First-principles data

crystal & symmetry & system & theory & remark & result & experiment \\
\hline
Au2InAlS2Se2 & C2, monoclinic & -3% (010) biaxial strain & HSE06 & - & theoretical min. direct gap 2.815 eV & - \\
YCuSe2 & P2/m, monoclinic & using the YCuS2 cell parameters & GW (G₀W₀@r2SCAN) & - & theoretical band gap 0.9 eV & - \\
CsRb2Ir3Se6 & Cm & - & PBEsol & doubtful & average high-frequency dielectric constant 10.60; directionally averaged long-wavelength refractive index 3.256 & - \\
Pb2MgCrO6 & I4/m, tetragonal & - & LDA & doubtful: it includes the strain energy of another functional's geometry & enthalpy of formation -2.0 eV per atom & - \\
LiAgGa2Se4 & I-4 & - & HISS & - & theoretical band gap 2.8 eV & Li0.5Ag0.5GaSe2 (alloy, I-42d): band gap = 2.2 eV \\
BeCuAgSnTe4 & I-4, tetragonal & - & HSE06 & - & reciprocal of the direction-averaged inverse hole effective mass 0.230 mₑ; mixing enthalpy with respect to I-4 BeCu2SnTe4 and I-4 BeAg2SnTe4 4.053 meV per atom & - \\
ordered PdIn0.5Al0.5 & Fm-3m, cubic & - & BEEF-vdW & - & average DOS within approximately ±0.2 eV of the Fermi level 0.319 states/eV per atom; average electron speed at the Fermi level 10.75 10⁵ m/s; isotropically averaged Drude plasma energy 8.016 eV; ρ × λ (directional average) 8.563 10⁻¹⁶ Ω m² & - \\
KRbGa2F6 & P1 & - & PBEsol & - & mean atomic volume 18 Å3/atom & - \\
Fr2KIBr2 & C2/m & - & HSEsol & - & theoretical band gap 4.5 eV & - \\
RbK2H2F & I4/mmm, tetragonal & +1.5% (001) biaxial strain & MS1 & - & theoretical min. direct gap 4.525 eV & - \\
NaAlS2 & R-3m, rhombohedral & - & PBEsol & - & average high-frequency dielectric constant 5.327; directionally averaged long-wavelength refractive index 2.308; linear birefringence (e-ray index minus o-ray index) -0.253 & - \\
ZnS & R3m, rhombohedral & biaxially strained by +4.5% in the (0001) plane, cell otherwise fixed & HSE06 & without LO-TO splitting & ω_max(Γ) 316 cm^-1 & unstrained ZnS (F-43m): highest zone-centre phonon = 277 cm⁻¹ (Raman scattering at room temperature) \\
Al4P2AsSb & I-4, tetragonal & - & GFN1-xTB (tight binding) & - & mean atomic volume 22 Å3/atom & - \\
Sc2N & P6_3mc, hexagonal & +2.4% (11-20) biaxial strain & HSE06 & - & mean atomic volume 17 Å3/atom & - \\
Na2LiVS2Se2 & P2, monoclinic & - & r²SCAN & - & largest normal-mode wavenumber at the simulation cell's Brillouin-zone center 502.2 cm^-1; mixing enthalpy with respect to Cmm2 Li3VS2Se2 and Cmm2 Na3VS2Se2 -3.558 meV per atom & - \\
LaNbO4 & P2/c, monoclinic & - & r²SCAN & - & a-axis lattice constant 5.302 angstrom; lattice parameter b 5.713 angstrom; lattice parameter c 5.494 angstrom; crystallographic density Dx 5.935 g/cc; ⟨dNN⟩ 1.995 angstrom; β (conventional cell) 95.84 degrees & LaNbO4 (monoclinic, C2/c): density = 5.906 g/cm³ (powder, X-ray density, XRD unit cell) \\
ordered Zr0.5Ti0.5Se2 & P2/m, monoclinic & +3% (100) biaxial strain & HSE06+D3(BJ) & - & mean atomic volume 23 Å3/atom & unstrained Zr0.5Ti0.5Se2 (P2/m): volume = 23.13 Å³/atom (diffraction) \\
SrAuP & P-6m2, hexagonal & - & r²SCAN & - & a-axis lattice constant 4.307 angstrom; lattice parameter c 4.340 angstrom; crystallographic density Dx 7.517 g/cc; ⟨dNN⟩ 2.758 angstrom & - \\
Cs2Au2ZnHgTe4 & C222, orthorhombic & - & r2SCAN+D3(BJ)-ATM & - & mean atomic volume 36 Å3/atom & - \\
Mg3Al2O6 & R3m, rhombohedral & - & r²SCAN & - & mean atomic volume 10 Å3/atom & - \\
ordered Mg0.25Cd0.75Te & P3m1, trigonal & uniaxially strained by -1% along [1-100] & PBEsol & without LO-TO splitting & ω_max(Γ) 257 cm^-1 & - \\
LaIr2GeSi & I4mm, tetragonal & - & HSE12s & - & average DOS within approximately ±0.2 eV of the Fermi level 0.256 states/eV per atom & - \\
Zn2ScGa3O8 & R-3m, rhombohedral & - & r²SCAN & - & enthalpy of formation -2.3 eV per atom & - \\
BaSrAgBi & F-43m & +3% biaxial strain in the (111) plane & r²SCAN & - & theoretical band gap 0.2 eV & - \\
Pd4Te3Se5 & P3m1 & - & mBEEF & - & average DOS within approximately ±0.4 eV of the Fermi level 0.393 states/eV per atom & - \\
RuGa2Al6 & P-62m, hexagonal & - & r2SCAN+SOC & - & average DOS within approximately ±0.2 eV of the Fermi level 0.246 states/eV per atom & - \\
Fe4Pt5 & I4/mmm, tetragonal & - & rVV10 & doubtful: it includes the strain energy of another functional's geometry & enthalpy of formation -0.1 eV per atom & - \\
Ba2SrIn & P4mm, tetragonal & - & HSE06 & - & lowest q = 0 optical phonon frequency ν_opt (minus sign if imaginary) 33.18 cm^-1 & - \\
CsRbSn2Br6 & R32, rhombohedral & - & GW (G₀W₀@PBEsol) & - & theoretical band gap 1.6 eV & - \\
Zn2Cd3SSe4 & Imm2, orthorhombic & -0.75% (001) biaxial strain & Stillinger-Weber (force field) & - & lowest q = 0 optical phonon frequency ν_opt (minus sign if imaginary) 65.14 cm^-1 & - \\
V3C2 & R-3c, rhombohedral & - & r2SCAN+SOC & - & average DOS within approximately ±0.2 eV of the Fermi level 0.635 states/eV per atom & - \\
V5Cr & Cmmm, orthorhombic & - & r2SCAN+rVV10 & - & average DOS within approximately ±0.4 eV of the Fermi level 1.315 states/eV per atom & - \\